Computed values

Formula  Space group  System  observed  Functional  Remark  Result
Os2Re2BaSi4  C2/m, #12  gap: HSE06  -  Meep, on r2SCAN  -  mask-induced best-focus difference between two pitches 6.3 nm; contrast of the reticle's dense line/space pattern 96.1 %
Be4GeO6  P3, #143  -  -  HSE06 hybrid DFT  -  V/N 8.5 Å^3/atom
Tl2Si2O5  Fm-3, #202  -  -  HSE06 hybrid DFT  -  theoretical electronic band gap 3.91 eV
CdMg3Po4  P-3m1, #164  -  -  Boltzmann equation in r2SCAN+rVV10  -  mean phonon Γ/ω (r2SCAN+vdW, 300 K) 9.3 %
BeZnSiO4  R3, #146  -  -  first-order quasi-harmonic phonons in HSE06 (with r2SCAN's k-mesh correction)  -  HSE06 equilibrium volume at 300 K with phonon contributions 10.57 Å^3/atom; absolute ratio of negative- to positive-Grüneisen mode contributions to thermal expansion at 300 K (HSE06) 15 %
Mg2Si5N8  Cc, #9  -  -  r2SCAN meta-GGA  -  shear modulus G 112 GPa; modulus of elasticity 274 GPa
V2FeS4  C2/m, #12  -  -  r2SCAN meta-GGA  -  V/N 16.6 Å^3/atom
ScHfN2  P-3m1  no spin  -  r2SCAN meta-GGA  -  V/N 11.5 Å^3/atom
zinc-blende LiF  F-43m  -  LiF (cubic, Fm-3m): electronic permittivity = 1.9  r2SCAN meta-GGA  -  r2SCAN high-frequency relative permittivity 1.84
zirconium difluoride  P-1, #2  -  -  r2SCAN meta-GGA  -  shear modulus G 35 GPa; modulus of elasticity 91 GPa
V5Si3  I4/mcm  -  volume = 13.21 Å³/atom (diffraction)  r2SCAN meta-GGA  -  V/N 12.8 Å^3/atom
Pd2Na4TeSe2S  Cm, #8  -  -  vdW-DF3-opt2  -  mass per unit volume 4.56 g/cm^3; ΔE vs. competing phases 40 meV atom⁻¹
Co3Mn7O11  P21  temperature: 300  -  Boltzmann equation in r2SCAN+U  without scattering by spins  κ_l,avg at T = 300 K from r²SCAN+U 2.22 W m-1 K-1; lowest directional κ_L at 300 K (r2SCAN+U, phonon BTE) 1.65 W m-1 K-1; r2SCAN+U Boltzmann-transport phonon thermal conductivity anisotropy factor (highest/lowest direction) at T = 300 K 1.75
Ni2SiO4  Fd-3m  -  shear modulus = 106 GPa (spinel, single crystal, 298 K)  r2SCAN+U+rVV10  -  shear modulus G 111 GPa; modulus of elasticity 287 GPa
Ge3SeS2  P3m1, #156  -  -  r2SCAN meta-GGA  -  theoretical electronic band gap 0.38 eV
BeHf2As2  P6_3/mmc, #194  -  -  r2SCAN meta-GGA  -  shear modulus G 64 GPa; modulus of elasticity 165 GPa